Relaxed structures from a DFT study of Cr on Zr's site in ZrO2 (Pca21)

They can include metastable forms and reference structures, such as a clean host or a free molecule. Learned potentials proposed many of the starting structures, and made any amorphous part.

A periodic cell (CrO64Zr31, charge -4), relaxed in HSE06 with forces of up to 0.15 eV/Å left:
96
Lattice="10.5722 0 0 5.2861 -10.1442 0 5.2861 0 -10.1948" pbc="T T T"
Zr 18.698 -6.257 -10.18
Zr 16.026 -3.885 -10.177
Zr 13.403 -1.162 -10.174
Zr 8.068 -1.145 -10.191
O 14.637 -9.975 -8.942
O 19.799 -10.026 -8.863
O 11.993 -5.271 -8.914
O 17.266 -5.261 -8.9
O 9.346 -4.881 -8.919
O 14.647 -4.907 -8.916
O 11.946 -0.206 -8.941
O 6.778 -0.297 -8.8
O 16.564 -7.971 -8.365
O 13.925 -7.291 -8.406
O 5.99 -2.888 -8.361
O 11.291 -2.891 -8.369
O 13.941 -2.259 -8.385
O 8.67 -2.239 -8.357
O 8.608 -7.231 -8.305
O 11.31 -7.939 -7.995
Zr 12.981 -8.973 -7.654
Zr 18.368 -8.994 -7.696
Zr 15.687 -6.278 -7.658
Zr 13.053 -3.905 -7.653
Zr 10.389 -1.19 -7.674
Zr 5.123 -1.108 -7.706
Zr 10.395 -6.28 -7.612
Zr 7.747 -3.893 -7.639
O 14.437 -9.988 -6.406
O 9.159 -9.941 -6.353
O 6.476 -5.256 -6.365
O 9.124 -4.883 -6.35
O 14.428 -4.905 -6.384
O 11.808 -0.194 -6.419
O 11.785 -5.247 -6.348
O 6.491 -0.193 -6.318
O 7.226 -7.955 -5.812
O 15.159 -7.275 -5.843
O 7.23 -2.882 -5.821
O 12.525 -2.88 -5.834
O 4.587 -2.207 -5.837
O 9.88 -2.191 -5.835
O 12.578 -7.997 -5.671
O 9.881 -7.226 -5.734
Zr 16.036 -8.991 -5.148
Zr 10.768 -8.937 -5.071
Zr 8.092 -6.265 -5.075
Zr 13.391 -6.249 -5.077
Zr 5.447 -3.888 -5.088
Zr 10.748 -3.861 -5.065
Zr 8.097 -1.172 -5.086
Zr 13.415 -1.188 -5.105
O 14.63 -9.949 -3.896
O 12.015 -0.181 -3.903
O 9.408 -10.01 -3.842
O 6.751 -5.22 -3.822
O 11.993 -5.249 -3.814
O 9.376 -4.88 -3.811
O 14.633 -4.859 -3.834
O 6.744 -0.18 -3.796
O 5.945 -7.988 -3.283
O 8.646 -7.254 -3.291
O 13.877 -7.179 -3.271
O 5.997 -2.856 -3.285
O 11.326 -2.864 -3.3
O 3.368 -2.189 -3.272
O 8.643 -2.212 -3.311
O 11.268 -7.956 -3.228
Zr 7.72 -8.985 -2.52
Zr 13.116 -8.933 -2.524
Zr 10.39 -6.267 -2.548
Zr 7.763 -3.864 -2.543
Zr 13.036 -3.867 -2.546
Zr 5.145 -1.161 -2.54
Zr 10.414 -1.094 -2.498
Zr 5.086 -6.324 -2.45
O 14.345 -10.041 -1.326
O 9.205 -9.925 -1.269
Cr 5.425 -8.836 -1.329
O 11.768 -5.252 -1.271
O 6.472 -5.2 -1.267
O 9.117 -4.899 -1.276
O 3.838 -4.822 -1.258
O 1.382 -0.321 -1.296
O 6.498 -0.173 -1.267
O 7.179 -7.826 -0.869
O 12.5 -7.953 -0.694
O 9.859 -7.256 -0.717
O 4.488 -7.183 -0.71
O 1.943 -2.912 -0.683
O 7.203 -2.86 -0.733
O 4.577 -2.175 -0.724
O 9.859 -2.217 -0.713
Zr 10.737 -8.967 -0.02
Zr 8.06 -6.284 -0.019
Zr 5.433 -3.87 -0.005

A periodic cell (CrO64Zr31, charge -4, net moment 2 μB), relaxed in HSE06 with forces of up to 0.17 eV/Å left:
96
Lattice="10.5722 0 0 5.2861 -10.1442 0 5.2861 0 -10.1948" pbc="T T T"
Zr 13.365 -6.265 -10.187
Zr 16.032 -3.884 -10.172
Zr 8.092 -1.17 -10.166
Zr 13.406 -1.175 -10.188
O 11.97 -0.202 -8.959
O 14.657 -9.983 -8.941
O 19.862 -10.02 -8.926
O 12.009 -5.254 -8.91
O 17.298 -5.274 -8.892
O 9.362 -4.894 -8.929
O 14.657 -4.923 -8.914
O 6.783 -0.271 -8.793
O 16.574 -7.957 -8.43
O 8.648 -7.269 -8.405
O 13.934 -7.293 -8.414
O 5.992 -2.887 -8.373
O 11.287 -2.878 -8.385
O 13.943 -2.254 -8.415
O 8.671 -2.247 -8.355
O 11.308 -7.926 -8.047
Zr 18.373 -8.985 -7.733
Zr 15.698 -6.286 -7.65
Zr 10.4 -1.182 -7.661
Zr 5.125 -1.118 -7.695
Zr 12.991 -8.958 -7.645
Zr 10.379 -6.275 -7.601
Zr 7.751 -3.9 -7.631
Zr 13.044 -3.881 -7.626
O 14.421 -9.997 -6.41
O 9.181 -9.899 -6.395
O 6.439 -5.228 -6.354
O 14.404 -4.896 -6.372
O 11.814 -0.209 -6.429
O 11.78 -5.277 -6.34
O 9.087 -4.909 -6.349
O 6.488 -0.187 -6.32
O 7.24 -7.911 -5.967
O 15.124 -7.28 -5.884
O 4.575 -2.188 -5.861
O 7.22 -2.854 -5.832
O 12.494 -2.883 -5.833
O 9.868 -2.192 -5.82
O 12.554 -7.992 -5.69
O 9.86 -7.228 -5.739
Zr 16.075 -8.96 -5.152
Zr 10.73 -8.951 -5.1
Zr 13.383 -6.256 -5.084
Zr 10.759 -3.868 -5.071
Zr 5.443 -3.846 -5.1
Zr 8.101 -1.157 -5.105
Zr 13.392 -1.143 -5.106
Zr 8.046 -6.303 -5.039
O 9.38 -10.002 -3.854
O 14.62 -9.905 -3.869
O 12.011 -5.252 -3.792
O 6.757 -5.154 -3.816
O 9.376 -4.876 -3.8
O 14.67 -4.895 -3.831
O 6.721 -0.173 -3.809
O 11.938 -0.201 -3.824
O 6.078 -7.752 -3.543
O 8.637 -7.26 -3.258
O 13.929 -7.252 -3.279
O 11.294 -2.865 -3.265
O 6.008 -2.83 -3.289
O 3.362 -2.211 -3.275
O 8.656 -2.171 -3.296
O 11.27 -7.955 -3.243
Zr 13.053 -8.95 -2.576
Zr 7.618 -8.968 -2.474
Zr 5.121 -6.255 -2.547
Zr 10.383 -6.262 -2.549
Zr 13.03 -3.852 -2.521
Zr 7.784 -3.845 -2.541
Zr 5.111 -1.161 -2.549
Zr 10.427 -1.092 -2.545
O 9.169 -9.95 -1.276
O 14.382 -10.021 -1.325
O 6.489 -5.229 -1.273
O 3.857 -4.856 -1.282
O 9.121 -4.903 -1.266
O 6.497 -0.184 -1.287
O 11.77 -5.285 -1.248
O 1.319 -0.397 -1.191
O 4.53 -7.207 -0.799
O 12.502 -7.961 -0.739
O 7.171 -7.915 -0.73
O 9.845 -7.268 -0.731
O 1.959 -2.951 -0.67
O 7.206 -2.872 -0.736
O 4.575 -2.2 -0.736
O 9.853 -2.238 -0.748
Cr 5.447 -8.934 -0.537
Zr 10.728 -8.97 -0.037
Zr 13.408 -6.269 -0.018
Zr 5.442 -3.884 -0.001

A periodic cell (CrO64Zr31, charge -3, net moment 1 μB), relaxed in HSE06:
96
Lattice="10.5722 0 0 5.2861 -10.1442 0 5.2861 0 -10.1948" pbc="T T T"
Zr 10.725 -3.884 -10.19
Zr 16.031 -3.884 -10.182
Zr 8.094 -1.179 -10.162
Zr 13.407 -1.177 -10.183
O 14.662 -9.989 -8.929
O 19.87 -10.013 -8.921
O 12.008 -5.257 -8.91
O 17.292 -5.27 -8.908
O 9.362 -4.899 -8.924
O 14.652 -4.912 -8.919
O 11.976 -0.205 -8.947
O 6.791 -0.271 -8.795
O 16.571 -7.962 -8.408
O 8.638 -7.262 -8.385
O 13.932 -7.292 -8.419
O 5.996 -2.886 -8.374
O 11.296 -2.882 -8.377
O 8.682 -2.253 -8.353
O 13.946 -2.245 -8.396
O 11.311 -7.926 -8.053
Zr 18.375 -8.99 -7.725
Zr 15.694 -6.277 -7.668
Zr 10.401 -1.193 -7.653
Zr 5.138 -1.116 -7.707
Zr 12.991 -8.957 -7.646
Zr 10.387 -6.281 -7.604
Zr 7.753 -3.908 -7.637
Zr 13.053 -3.893 -7.643
O 14.426 -9.989 -6.395
O 9.148 -9.949 -6.383
O 6.453 -5.245 -6.357
O 14.41 -4.896 -6.375
O 11.806 -0.187 -6.406
O 11.769 -5.244 -6.344
O 9.092 -4.907 -6.337
O 6.48 -0.181 -6.318
O 7.234 -7.94 -5.929
O 15.118 -7.281 -5.898
O 7.22 -2.856 -5.834
O 12.508 -2.867 -5.832
O 4.568 -2.193 -5.847
O 9.872 -2.199 -5.825
O 12.549 -7.982 -5.693
O 9.852 -7.241 -5.743
Zr 16.046 -8.939 -5.162
Zr 10.734 -8.948 -5.086
Zr 13.382 -6.253 -5.088
Zr 5.454 -3.852 -5.098
Zr 10.737 -3.872 -5.063
Zr 8.101 -1.165 -5.098
Zr 13.401 -1.172 -5.106
Zr 8.049 -6.302 -5.037
O 9.38 -10.005 -3.853
O 14.649 -9.904 -3.863
O 11.981 -0.163 -3.861
O 12.016 -5.242 -3.807
O 6.764 -5.144 -3.819
O 9.385 -4.881 -3.798
O 14.67 -4.891 -3.829
O 6.735 -0.168 -3.806
O 6.054 -7.754 -3.545
O 8.628 -7.259 -3.253
O 13.923 -7.248 -3.283
O 6.004 -2.826 -3.288
O 11.3 -2.848 -3.28
O 3.354 -2.206 -3.289
O 8.662 -2.174 -3.306
O 11.267 -7.956 -3.243
Zr 13.053 -8.945 -2.562
Zr 7.625 -8.964 -2.469
Zr 5.119 -6.252 -2.543
Zr 10.379 -6.269 -2.539
Zr 13.029 -3.866 -2.524
Zr 7.785 -3.835 -2.535
Zr 5.111 -1.156 -2.545
Zr 10.435 -1.085 -2.531
O 14.367 -10.021 -1.32
O 9.164 -9.95 -1.269
O 11.763 -5.266 -1.269
O 6.479 -5.222 -1.275
O 3.848 -4.866 -1.28
O 9.116 -4.903 -1.266
O 6.49 -0.175 -1.282
O 1.334 -0.407 -1.199
O 7.157 -7.904 -0.753
O 4.522 -7.231 -0.811
O 9.854 -2.232 -0.75
O 12.492 -7.957 -0.732
O 9.841 -7.269 -0.727
O 1.961 -2.949 -0.68
O 7.206 -2.868 -0.729
O 4.577 -2.204 -0.74
Cr 5.453 -8.952 -0.605
Zr 10.721 -8.971 -0.024
Zr 8.071 -6.269 0
Zr 13.416 -6.281 -0.011

A periodic cell (CrO64Zr31, charge -4, net moment 2 μB), relaxed in HSE06 with forces of up to 0.12 eV/Å left:
96
Lattice="10.5722 0 0 5.2861 -10.1442 0 5.2861 0 -10.1948" pbc="T T T"
Zr 16.005 -8.96 -10.19
Zr 13.383 -6.298 -10.162
Zr 18.712 -6.298 -10.183
Zr 10.705 -3.857 -10.176
Zr 16.04 -3.88 -10.178
Zr 13.376 -1.145 -10.189
Cr 11.293 -8.912 -10.029
O 14.645 -10 -8.902
O 19.814 -9.998 -8.891
O 17.293 -5.259 -8.901
O 12.005 -5.247 -8.922
O 9.368 -4.899 -8.898
O 14.654 -4.874 -8.899
O 11.945 -0.2 -8.932
O 6.629 -0.337 -8.847
O 16.574 -7.956 -8.361
O 5.982 -2.911 -8.36
O 11.292 -2.888 -8.364
O 8.656 -2.246 -8.39
O 13.925 -2.247 -8.378
O 11.285 -7.91 -8.284
O 8.617 -7.249 -8.339
O 13.952 -7.218 -8.344
Zr 13.017 -8.981 -7.712
Zr 18.363 -8.993 -7.693
Zr 5.085 -1.156 -7.685
Zr 10.384 -1.211 -7.657
Zr 10.401 -6.268 -7.627
Zr 15.701 -6.256 -7.645
Zr 7.743 -3.877 -7.632
Zr 13.055 -3.912 -7.642
O 9.155 -9.963 -6.355
O 14.441 -10 -6.385
O 11.768 -5.251 -6.354
O 11.809 -0.211 -6.409
O 6.469 -5.25 -6.332
O 9.113 -4.895 -6.342
O 14.412 -4.903 -6.338
O 6.485 -0.172 -6.347
O 7.238 -7.958 -5.861
O 15.149 -7.299 -5.858
O 12.504 -7.937 -5.777
O 9.869 -7.269 -5.817
O 7.214 -2.86 -5.829
O 12.491 -2.884 -5.842
O 4.575 -2.224 -5.848
O 9.861 -2.22 -5.837
Zr 16.034 -8.993 -5.164
Zr 10.756 -8.95 -5.084
Zr 8.09 -6.278 -5.084
Zr 13.423 -6.294 -5.054
Zr 10.735 -3.886 -5.075
Zr 8.089 -1.176 -5.093
Zr 13.402 -1.216 -5.122
Zr 5.441 -3.887 -5.024
O 14.686 -9.983 -3.857
O 12.007 -0.216 -3.859
O 9.346 -9.995 -3.825
O 6.811 -5.206 -3.803
O 12.045 -5.248 -3.809
O 14.727 -4.986 -3.771
O 9.413 -4.911 -3.8
O 6.743 -0.15 -3.821
O 6.014 -7.946 -3.445
O 3.374 -2.32 -3.405
O 11.273 -7.94 -3.255
O 8.69 -7.302 -3.344
O 13.945 -7.315 -3.268
O 11.277 -2.872 -3.276
O 5.999 -2.836 -3.28
O 8.655 -2.218 -3.32
Zr 7.734 -8.977 -2.597
Zr 13.052 -8.985 -2.526
Zr 10.393 -6.266 -2.521
Zr 13.057 -3.904 -2.523
Zr 7.755 -3.85 -2.517
Zr 5.032 -1.172 -2.481
Zr 10.412 -1.151 -2.502
Zr 5.195 -6.404 -2.397
O 14.29 -10.126 -1.392
O 11.773 -5.259 -1.263
O 6.431 -5.118 -1.269
O 9.106 -4.892 -1.259
O 6.451 -0.164 -1.258
O 1.213 -0.081 -1.293
O 9.179 -9.734 -1.219
O 3.825 -4.849 -1.228
O 7.107 -7.625 -1.108
O 1.901 -2.854 -0.757
O 12.483 -7.954 -0.722
O 4.518 -7.252 -0.728
O 9.872 -7.206 -0.68
O 7.192 -2.831 -0.723
O 4.548 -2.153 -0.709
O 9.857 -2.223 -0.727
Zr 2.798 -1.092 -0.044

A periodic cell (CrO64Zr31, charge -3, net moment 3 μB), relaxed in HSE06 with forces of up to 0.12 eV/Å left:
96
Lattice="10.5722 0 0 5.2861 -10.1442 0 5.2861 0 -10.1948" pbc="T T T"
Zr 18.698 -6.284 -10.193
Zr 16.04 -3.887 -10.19
Cr 10.805 -8.818 -10.055
O 19.887 -9.932 -8.975
O 14.636 -9.969 -8.938
O 12.001 -5.26 -8.896
O 17.287 -5.254 -8.889
O 9.357 -4.873 -8.919
O 14.65 -4.888 -8.91
O 11.982 -0.19 -8.943
O 6.707 -0.128 -8.924
O 16.571 -7.948 -8.383
O 13.933 -7.272 -8.389
O 11.287 -2.877 -8.393
O 6 -2.849 -8.387
O 8.627 -2.187 -8.361
O 13.936 -2.189 -8.389
O 8.64 -7.241 -8.339
O 11.318 -7.908 -8.023
Zr 18.346 -8.968 -7.695
Zr 13.056 -3.872 -7.652
Zr 10.395 -1.185 -7.671
Zr 5.12 -1.114 -7.72
Zr 13.04 -8.944 -7.629
Zr 10.393 -6.23 -7.59
Zr 15.701 -6.246 -7.644
Zr 7.752 -3.878 -7.634
O 14.456 -9.964 -6.392
O 9.165 -9.942 -6.404
O 14.417 -4.89 -6.368
O 6.512 -0.197 -6.37
O 11.808 -0.185 -6.411
O 6.492 -5.271 -6.336
O 11.789 -5.234 -6.334
O 9.122 -4.892 -6.344
O 7.235 -7.948 -5.854
O 4.574 -2.192 -5.858
O 9.872 -2.206 -5.862
O 15.157 -7.268 -5.849
O 7.219 -2.878 -5.827
O 12.504 -2.859 -5.848
O 12.57 -7.992 -5.696
O 9.872 -7.235 -5.729
Zr 16.045 -8.965 -5.134
Zr 10.761 -8.95 -5.096
Zr 8.079 -6.271 -5.056
Zr 13.403 -6.253 -5.07
Zr 5.454 -3.868 -5.089
Zr 10.743 -3.869 -5.063
Zr 8.111 -1.181 -5.112
Zr 13.405 -1.171 -5.124
O 9.371 -9.982 -3.851
O 14.658 -9.955 -3.872
O 12.01 -0.154 -3.889
O 12.01 -5.274 -3.794
O 6.746 -5.226 -3.794
O 9.381 -4.906 -3.808
O 14.666 -4.917 -3.817
O 6.722 -0.2 -3.819
O 8.648 -2.236 -3.351
O 11.259 -7.972 -3.251
O 5.994 -7.934 -3.325
O 13.922 -7.271 -3.26
O 5.994 -2.87 -3.282
O 11.29 -2.876 -3.284
O 3.355 -2.207 -3.308
O 8.622 -7.271 -3.235
Zr 13.052 -8.975 -2.557
Zr 5.11 -1.178 -2.553
Zr 7.705 -8.986 -2.508
Zr 5.112 -6.3 -2.492
Zr 10.398 -6.272 -2.539
Zr 7.774 -3.867 -2.54
Zr 13.042 -3.884 -2.534
Zr 10.417 -1.15 -2.534
O 14.3 -10.122 -1.405
O 1.357 -0.375 -1.371
O 9.168 -9.935 -1.281
O 3.852 -4.893 -1.267
O 9.127 -4.906 -1.27
O 6.455 -0.173 -1.275
O 6.488 -5.25 -1.246
O 11.78 -5.287 -1.25
O 9.851 -2.243 -0.761
O 12.498 -7.971 -0.719
O 7.189 -7.935 -0.739
O 4.529 -7.257 -0.736
O 9.856 -7.263 -0.715
O 1.947 -2.934 -0.702
O 7.199 -2.867 -0.748
O 4.554 -2.202 -0.747
Zr 10.722 -8.964 -0.011
Zr 8.077 -6.27 -0.007
Zr 5.44 -3.881 0
Zr 2.779 -1.159 -0.019
Zr 8.096 -1.168 -0.024

A periodic cell (CrO64Zr31, charge +2), relaxed in DD-RSH-CAM with forces of up to 0.19 eV/Å left:
96
Lattice="10.5722 0 0 5.2861 -10.1442 0 5.2861 0 -10.1948" pbc="T T T"
Zr 10.735 -3.934 -10.171
Zr 15.985 -3.858 -10.173
Zr 16.041 -8.918 -10.126
Zr 13.383 -6.263 -10.142
Zr 18.524 -6.243 -10.07
Zr 8.143 -1.277 -10.09
Cr 10.902 -8.9 -10.026
O 20.354 -9.912 -9.236
O 14.812 -10.031 -8.893
O 12.034 -5.242 -8.862
O 17.301 -5.188 -8.87
O 9.388 -4.918 -8.89
O 14.667 -4.888 -8.887
O 12.2 -0.053 -8.872
O 6.913 -0.168 -8.843
O 11.336 -7.977 -8.602
O 11.395 -2.786 -8.503
O 16.633 -7.811 -8.429
O 8.707 -7.286 -8.407
O 13.986 -7.306 -8.406
O 6.086 -2.805 -8.438
O 8.761 -2.263 -8.389
O 14.026 -2.152 -8.43
Zr 5.211 -1.181 -7.66
Zr 13.156 -8.972 -7.601
Zr 10.403 -6.209 -7.581
Zr 15.669 -6.218 -7.575
Zr 7.779 -3.856 -7.587
Zr 13.073 -3.823 -7.619
Zr 10.498 -1.212 -7.575
Zr 18.306 -8.826 -7.534
O 9.134 -9.966 -6.498
O 14.421 -9.99 -6.354
O 9.113 -4.934 -6.361
O 6.493 -0.133 -6.353
O 6.452 -5.188 -6.333
O 11.731 -5.168 -6.33
O 14.361 -4.904 -6.341
O 11.758 -0.104 -6.285
O 12.426 -7.852 -5.965
O 9.795 -7.315 -5.9
O 7.19 -2.821 -5.873
O 12.456 -2.766 -5.915
O 4.555 -2.188 -5.901
O 9.837 -2.231 -5.877
O 7.146 -7.87 -5.824
O 15.094 -7.295 -5.843
Zr 10.729 -8.951 -5.101
Zr 13.339 -6.258 -5.068
Zr 5.425 -3.811 -5.082
Zr 8.09 -1.18 -5.073
Zr 13.38 -1.149 -5.088
Zr 15.987 -8.933 -5.011
Zr 8.096 -6.246 -5.05
Zr 10.741 -3.833 -5.022
O 9.376 -9.983 -3.861
O 14.659 -9.992 -3.835
O 6.725 -5.226 -3.796
O 12.05 -5.211 -3.776
O 9.389 -4.938 -3.81
O 14.675 -4.887 -3.816
O 6.722 -0.161 -3.813
O 12.02 -0.165 -3.686
O 11.305 -7.887 -3.376
O 3.377 -2.262 -3.389
O 8.7 -2.283 -3.377
O 6.016 -7.892 -3.27
O 8.642 -7.302 -3.29
O 13.984 -7.313 -3.312
O 6.031 -2.837 -3.325
O 11.315 -2.849 -3.282
Zr 5.14 -6.193 -2.646
Zr 13.01 -8.96 -2.549
Zr 7.734 -8.917 -2.466
Zr 10.407 -6.27 -2.524
Zr 7.776 -3.881 -2.544
Zr 13.045 -3.862 -2.508
Zr 5.064 -1.206 -2.544
Zr 10.327 -1.177 -2.49
O 8.799 -0.123 -1.456
O 8.951 -10.122 -1.282
O 9.082 -4.938 -1.255
O 6.43 -5.319 -1.235
O 3.802 -5.177 -1.245
O 11.711 -5.206 -1.22
O 6.288 -0.133 -1.228
O 6.178 -10.052 -1.074
O 12.54 -7.897 -0.776
O 9.83 -7.336 -0.792
O 7.164 -2.888 -0.805
O 1.876 -2.803 -0.788
O 4.504 -2.379 -0.839
O 9.804 -2.266 -0.777
O 7.252 -7.997 -0.609
O 4.729 -7.88 -0.611
Zr 8.015 -1.257 -0.013

A periodic cell (CrO64Zr31, net moment 2 μB), relaxed in DD-RSH-CAM with forces of up to 0.15 eV/Å left:
96
Lattice="10.5722 0 0 5.2861 -10.1442 0 5.2861 0 -10.1948" pbc="T T T"
Zr 15.989 -8.934 -10.158
Zr 10.733 -3.878 -10.16
Zr 16.009 -3.871 -10.171
Zr 13.356 -1.189 -10.18
Cr 10.929 -8.803 -10.076
Zr 18.636 -6.312 -10.113
Zr 13.368 -6.246 -10.143
Zr 8.052 -1.206 -10.134
O 20.038 -9.905 -9.042
O 14.695 -9.996 -8.906
O 12.055 -5.205 -8.873
O 17.34 -5.211 -8.896
O 9.414 -4.912 -8.884
O 14.694 -4.907 -8.884
O 6.763 -0.08 -8.921
O 12.051 -0.13 -8.9
O 11.314 -7.908 -8.493
O 16.612 -7.884 -8.424
O 8.659 -7.252 -8.353
O 13.968 -7.298 -8.401
O 6.051 -2.794 -8.442
O 11.329 -2.819 -8.427
O 8.676 -2.223 -8.408
O 13.969 -2.19 -8.399
Zr 5.125 -1.119 -7.707
Zr 13.078 -8.946 -7.617
Zr 18.369 -8.935 -7.647
Zr 15.7 -6.261 -7.601
Zr 10.413 -6.242 -7.596
Zr 7.767 -3.864 -7.603
Zr 13.064 -3.845 -7.597
Zr 10.431 -1.188 -7.619
O 9.117 -9.981 -6.403
O 14.399 -9.992 -6.374
O 9.09 -4.932 -6.351
O 6.468 -0.139 -6.38
O 6.441 -5.207 -6.345
O 11.732 -5.198 -6.334
O 14.372 -4.921 -6.333
O 11.765 -0.153 -6.34
O 7.192 -7.911 -5.871
O 12.465 -7.891 -5.893
O 9.835 -7.304 -5.858
O 15.114 -7.311 -5.856
O 7.189 -2.845 -5.854
O 12.471 -2.825 -5.856
O 4.547 -2.214 -5.887
O 9.834 -2.236 -5.886
Zr 10.726 -8.96 -5.083
Zr 16.022 -8.957 -5.076
Zr 8.079 -6.277 -5.061
Zr 13.372 -6.268 -5.051
Zr 5.425 -3.847 -5.069
Zr 8.094 -1.196 -5.08
Zr 13.387 -1.185 -5.08
Zr 10.723 -3.854 -5.038
O 14.685 -9.998 -3.85
O 9.387 -10.001 -3.825
O 6.744 -5.234 -3.786
O 12.048 -5.225 -3.792
O 9.396 -4.943 -3.801
O 14.694 -4.937 -3.784
O 6.741 -0.163 -3.824
O 12.035 -0.168 -3.752
O 8.678 -2.271 -3.363
O 6.02 -7.903 -3.332
O 11.289 -7.904 -3.34
O 8.637 -7.314 -3.291
O 13.96 -7.313 -3.282
O 11.303 -2.852 -3.29
O 6.016 -2.839 -3.31
O 3.376 -2.265 -3.345
Zr 13.018 -8.966 -2.537
Zr 7.71 -8.94 -2.484
Zr 5.139 -6.285 -2.518
Zr 10.398 -6.273 -2.52
Zr 7.762 -3.873 -2.527
Zr 13.044 -3.89 -2.511
Zr 5.084 -1.206 -2.526
Zr 10.37 -1.166 -2.486
O 8.873 -0.067 -1.438
O 8.991 -10.048 -1.261
O 6.329 -0.121 -1.254
O 6.267 -10.119 -1.164
O 6.439 -5.245 -1.23
O 11.72 -5.218 -1.245
O 3.8 -5.056 -1.233
O 9.079 -4.928 -1.246
O 12.477 -7.914 -0.765
O 9.805 -7.317 -0.773
O 1.883 -2.809 -0.792
O 7.168 -2.84 -0.781
O 4.507 -2.286 -0.785
O 9.817 -2.264 -0.764
O 7.168 -7.905 -0.696
O 4.646 -7.564 -0.665

A periodic cell (CrO64Zr31, charge -1, net moment 3 μB), relaxed in DD-RSH-CAM with forces of up to 0.10 eV/Å left:
96
Lattice="10.5722 0 0 5.2861 -10.1442 0 5.2861 0 -10.1948" pbc="T T T"
Zr 15.993 -8.944 -10.173
Zr 13.356 -6.257 -10.159
Zr 18.703 -6.328 -10.153
Zr 10.724 -3.87 -10.173
Zr 16.021 -3.89 -10.178
Zr 8.042 -1.181 -10.182
Zr 13.367 -1.189 -10.187
Cr 10.939 -8.859 -9.99
O 20.008 -9.935 -8.997
O 14.674 -9.985 -8.916
O 12.047 -5.2 -8.889
O 17.331 -5.219 -8.901
O 9.405 -4.9 -8.887
O 14.686 -4.904 -8.892
O 6.751 -0.07 -8.927
O 12.038 -0.141 -8.92
O 11.303 -7.875 -8.353
O 16.592 -7.908 -8.41
O 13.954 -7.282 -8.395
O 6.032 -2.803 -8.436
O 11.311 -2.825 -8.42
O 8.648 -2.211 -8.412
O 13.953 -2.196 -8.391
O 8.645 -7.257 -8.348
Zr 18.357 -8.947 -7.657
Zr 5.117 -1.138 -7.685
Zr 13.06 -8.922 -7.607
Zr 15.706 -6.256 -7.62
Zr 10.405 -6.237 -7.596
Zr 7.76 -3.87 -7.622
Zr 13.057 -3.856 -7.61
Zr 10.405 -1.185 -7.641
O 9.112 -9.979 -6.393
O 14.397 -9.989 -6.375
O 11.757 -0.155 -6.374
O 6.463 -0.142 -6.377
O 6.441 -5.214 -6.35
O 11.738 -5.202 -6.342
O 9.081 -4.917 -6.34
O 14.38 -4.913 -6.341
O 7.199 -7.919 -5.866
O 15.122 -7.303 -5.863
O 7.184 -2.844 -5.861
O 12.474 -2.834 -5.853
O 4.55 -2.217 -5.872
O 9.837 -2.231 -5.889
O 12.486 -7.913 -5.833
O 9.842 -7.288 -5.822
Zr 10.727 -8.954 -5.077
Zr 16.024 -8.96 -5.093
Zr 8.075 -6.274 -5.056
Zr 13.387 -6.26 -5.051
Zr 5.431 -3.868 -5.061
Zr 8.094 -1.2 -5.085
Zr 13.386 -1.187 -5.09
Zr 10.72 -3.86 -5.049
O 14.687 -9.998 -3.851
O 9.388 -10.003 -3.826
O 6.764 -5.213 -3.802
O 12.044 -5.226 -3.804
O 9.405 -4.943 -3.8
O 14.69 -4.943 -3.782
O 6.745 -0.166 -3.821
O 12.035 -0.154 -3.817
O 8.665 -2.274 -3.372
O 6.007 -7.915 -3.325
O 11.275 -7.925 -3.311
O 8.627 -7.305 -3.274
O 13.935 -7.313 -3.29
O 11.299 -2.852 -3.299
O 6.007 -2.841 -3.306
O 3.367 -2.247 -3.331
Zr 7.7 -8.961 -2.491
Zr 13.031 -8.974 -2.529
Zr 10.396 -6.28 -2.52
Zr 7.763 -3.878 -2.531
Zr 13.046 -3.891 -2.52
Zr 5.097 -1.198 -2.532
Zr 10.393 -1.168 -2.497
Zr 5.104 -6.331 -2.449
O 8.926 -0.037 -1.414
O 9.047 -10.007 -1.267
O 11.732 -5.231 -1.264
O 9.084 -4.93 -1.253
O 1.112 -0.131 -1.256
O 6.366 -0.135 -1.264
O 6.449 -5.232 -1.241
O 3.806 -4.956 -1.237
O 12.465 -7.932 -0.756
O 9.816 -7.299 -0.751
O 1.9 -2.844 -0.773
O 7.17 -2.839 -0.778
O 9.823 -2.27 -0.763
O 4.518 -2.243 -0.773
O 7.174 -7.924 -0.697
O 4.566 -7.375 -0.703
